Simulation summary

1. monoclinic NiTi, -2% uniaxial strain parallel to [100]: PET-OMAD-S (machine-learned potential) volume 13 Å³/atom; vs experiment: unstrained NiTi (P21/m): volume 13.73 Å³/atom (diffraction)
2. MgCd3SeTe3 (No. 160): GAM volume 36 Å³/atom
3. Y2In2Se (No. 166): TM volume 25 Å³/atom
4. LaYCN2O2 (P3m1), at 15 GPa: SevenNet-l3i5 (machine-learned potential) volume 14 Å³/atom
5. Ti3S4Se2 (P3m1): r²SCAN+D3(BJ) volume 20 Å³/atom
6. WPt2Ni (No. 139): HSE volume 14 Å³/atom
7. HgZn2S3 (No. 44): Stillinger-Weber (force field) volume 21 Å³/atom
8. Cu3Au-type VIr3: r²SCAN volume 14 Å³/atom; vs experiment: volume 13.85 Å³/atom (diffraction)
9. Pb2HgSeTe2 (No. 44): r²SCAN volume 31 Å³/atom
10. Sr2NiZnN (No. 123): rev-vdW-DF2 volume 21 Å³/atom
11. WAl3 (No. 123): r²SCAN volume 16 Å³/atom
12. Cu2O (Pn-3m), at 8 GPa: rSCAN volume 12 Å³/atom; vs experiment: Cu2O (Pn-3m) at ambient pressure: volume 12.96 Å³/atom (diffraction)